{"formula": "Pb3SeTe2", "sg": "Immm", "xc": "HSE", "volume [Å³/atom]": 32.8}
{"formula": "monoclinic HfFe5", "sg": "P2/m", "xc": "PET-OMat-S (machine-learned potential)", "volume [Å³/atom]": 12.8}
{"formula": "tetragonal Hf2ZrSiO8", "sg": "I-4", "xc": "GGA-PBEsol", "volume [Å³/atom]": 10.5}
{"formula": "LaLiSTe", "sg": "R-3m", "case": "-0.75% biaxial strain in the (10-10) plane", "xc": "r²SCAN+SOC", "volume [Å³/atom]": 27.7}
{"formula": "trigonal TaW2N3", "sg": "P31m", "xc": "vdW-DF2", "volume [Å³/atom]": 13.1}
{"formula": "monoclinic LiHgI3", "sg": "C2/m", "xc": "r²SCAN+D3(BJ)", "volume [Å³/atom]": 36.7}
{"formula": "TiTaInC", "sg": "P63mc", "xc": "r²SCAN", "volume [Å³/atom]": 15.2}
{"formula": "tetragonal LaTaNbCu2", "sg": "I-4m2", "xc": "GGA-PBEsol", "volume [Å³/atom]": 19.0}
{"formula": "orthorhombic Hg2Cd3SSe4", "sg": "Imm2", "xc": "r²SCAN", "volume [Å³/atom]": 28.4}
{"formula": "NiAs-type ScTe", "sg": "P63/mmc", "xc": "r²SCAN", "volume [Å³/atom]": 25.7}
{"formula": "Z phase (TaCrN)", "case": "+1.5% biaxial strain in the (001) plane", "xc": "AM05", "volume [Å³/atom]": 11.1}
{"formula": "3R-silver gallate", "case": "-1.5% uniaxial strain along [1-100]", "xc": "PET-OMAD-S+D3(BJ) (machine-learned potential)", "volume [Å³/atom]": 11.6, "expt.": "unstrained AgGaO2 (Pna21): volume = 13.59 Å³/atom (293 K, diffraction)"}
{"formula": "tetragonal PoAlGaO4", "sg": "I-4m2", "xc": "GGA-PBEsol", "volume [Å³/atom]": 19.0}
{"formula": "SnGe5Se5Te", "sg": "P3m1", "case": "at 1 GPa", "xc": "HSE", "volume [Å³/atom]": 24.0}
{"formula": "RuPt3", "sg": "Pmmm", "xc": "GGA-PBEsol", "volume [Å³/atom]": 14.6}
{"formula": "Be2HgZnTe4", "sg": "P3m1", "xc": "GGA-PBEsol", "volume [Å³/atom]": 26.5}